Compound & Space group & Case & Method & Remark & Result & lab value \\
\hline
tetragonal Li$_{2}$NaRbTe$_{2}$ & P4mm & - & PBEsol & - & theoretical smallest direct gap 1.887 eV & - \\
tetragonal InBa$_{2}$O$_{3}$Cl & P4/nmm & - & GW (G0W0 from PBEsol) & - & theoretical smallest direct gap 3.983 eV & - \\
hexagonal-diamond germanium & - & applied [0001]–[11-20] shear of +1.5% & B1WC & - & theoretical smallest direct gap 0.509 eV & - \\
delafossite CuScO$_{2}$ & R-3m & - & sX-LDA & - & theoretical smallest direct gap 4.191 eV & optical gap 3.88 eV (3-layer polytype, powder, UV-vis absorption spectra) \\
monoclinic Zn$_{2}$Cd$_{2}$SeTe$_{3}$ & Cm & at the lattice parameters of Mg$_{2}$Zn$_{2}$SeTe$_{3}$ & HSE06 & - & theoretical smallest direct gap 1.558 eV & - \\
tetragonal Cd$_{2}$KCsAs$_{2}$ & P4mm & - & HSEsol & - & theoretical smallest direct gap 0.765 eV & - \\
orthorhombic Ga$_{3}$P$_{2}$As & C222 & - & HISS & - & theoretical smallest direct gap 2.393 eV & - \\
tetragonal BeCa$_{3}$N$_{2}$O & P4/mmm & - & HSE06 & - & theoretical smallest direct gap 2.370 eV; hole mass (harmonic mean over directions) 0.727 m_e; shear modulus (Hill average) 49.43 GPa; Young's modulus (Hill average) 127.0 GPa; elastic constant C11 193.0 GPa; elastic constant C12 38.79 GPa & - \\
YAlN2 & P2/m & - & HISS & - & theoretical smallest direct gap 2.453 eV & - \\
chalcopyrite zinc germanium arsenide & - & under 2 GPa pressure & vdW-DF3-opt2 & doubtful: the gap is so narrow that the bands may be crossed or inverted & theoretical smallest direct gap 0.041 eV & ZnGeAs2 (chalcopyrite, I-42d) at ambient pressure: band gap 1.15 eV (300 K) \\
cubic GaAgFr$_{2}$F$_{6}$ & Fm-3m & biaxially strained by +1.5% in the (111) plane, cell otherwise fixed & HSE03 & - & theoretical smallest direct gap 4.582 eV; energy relative to the unstrained cell 2.231 meV/atom; mean in-plane stress, positive in tension 1.265 GPa & - \\
Rb2ZnF4 & I4/mmm & on the lattice of Rb2CdF4 & AM05 & - & theoretical smallest direct gap 5.193 eV & - \\